We ran HSE03 on Ba₄Zn₆TlSiSn₈ in I4̄2m, No. 121 and found that its calculated bandgap is 0.0 eV. When Bi2MoO6 in I-42m is calculated with PBEsol, the average volume per atom is 16 Å³/atom. In experiments on Bi2MoO6 (Pca21), the volume is 13.62 Å³/atom (diffraction). We ran HSE06 on AlCu₃Ir₄ in I4/mmm, No. 139 and found that its electronic density of states near the Fermi level (within about 0.2 eV) is 0.702 states/eV per atom. We ran optB88-vdW on wurtzite GeC in P63mc (remark: doubtful: it includes the strain energy of another functional's geometry) and found that its heat of formation is 0.4 eV/atom. When Cu₇Al₃ in Cm, No. 8 is calculated with PBEsol, the average volume per atom is 12 Å³/atom. We ran rMGGAC on TaRb₃S₄ in I4̄3m, No. 217 (in the unit cell of Rb₃TaSe₄) and found that its calculated bandgap is 3.4 eV. When RhSrBaSi in R3m, No. 160 is calculated with PBEsol+DMFT, the largest local d moment surviving at long times in the paramagnet is 0.067 Bohr magnetons, the largest instantaneous d-shell magnetic moment is 1.073 Bohr magnetons and the quasiparticle mass renormalization is 1.034. We ran HSE06 on Mn5Ga2Ge in I-4m2 (+2% biaxial strain in the (001) plane) (remark: not the ground state) and found that its calculated bandgap is 0.0 eV. When C₄F₆ in R3̄m, No. 166 is calculated with TASK (remark: doubtful), the CBM effective mass is 8.57 m_0. When Cu₂AgF₄ in P4̄2m, No. 111 (under 1 GPa) is calculated with r²SCAN, the length of lattice vector a is 4.308 Å, the lattice constant c is 6.177 Å, the ρ is 4.505 g/cc, the mean nearest-neighbour distance is 2.014 Å and the average distance from the F site to its 3 nearest neighbors is 2.078 Å. When Ni₇Pt₃Fe₂ in C2/m, No. 12 is calculated with r²SCAN, the electronic density of states near the Fermi level (within about 0.4 eV) is 0.746 states/eV per atom, the spin polarisation near the Fermi level is -59.75 %, the Hill-averaged shear modulus G_H is 103.6 GPa, the Young's modulus (Voigt–Reuss–Hill average) is 268.2 GPa, the maximum local spin moment is 3.324 Bohr magnetons and the Poisson's ratio (Hill) is 0.295. When NbCrBa₂O₆ in Fm3̄m, No. 225 ([111] axis strained uniaxially by +1.6%) is calculated with WC (remark: not the ground state; doubtful), the directionally averaged hole effective mass (harmonic mean) is 2.801 m_0.